[DFT (r2SCAN)] Nb₃VMoC₅ (Cm, no. 8): mean atomic volume = 11 Å^3/atom
[DFT-PBEsol] Ba3In2As2P2 (Cm), -0.75% biaxial strain in the (001) plane: mean atomic volume = 29 Å^3/atom
[DFT (r2SCAN)] MnFeCo2Ni4 (Pmm2): mean atomic volume = 11 Å^3/atom
[LAK] RaSb₂O₆ (P3̄1m, no. 162): mean atomic volume = 17 Å^3/atom
[hybrid DFT (HSE06)] naquite (FeSi), -1.5% biaxial strain in the (110) plane: mean atomic volume = 10 Å^3/atom
[DFT-PBEsol] akimotoite (MgSiO₃) (R3̄, no. 148), -3% biaxial strain in the (11-20) plane: mean atomic volume = 8 Å^3/atom [observed: unstrained MgSiO3 (R-3): volume = 8.75 Å³/atom (diffraction)]
[DFT-PBEsol] Ca₃Mg (Cmcm, no. 63), +1.5% uniaxial strain along [001]: mean atomic volume = 36 Å^3/atom
[DFT (r2SCAN)] LaNa2BiS4 (P-1), -1% uniaxial strain along [001]: mean atomic volume = 24 Å^3/atom
[DFT-PBEsol] HfTiRhAu3 (P4mm): mean atomic volume = 17 Å^3/atom
[PET-MAD-S 1.6 (machine-learned potential)] Al₈PAs₄Sb₃ (R3m, no. 160): mean atomic volume = 25 Å^3/atom
[DFT-PBEsol] SrCaMg₂Cu₄ (P4/mmm, no. 123), -1% uniaxial strain along [100]: mean atomic volume = 19 Å^3/atom
[MS1] Ir₄Zn₃Si (I4/mmm, no. 139): mean atomic volume = 13 Å^3/atom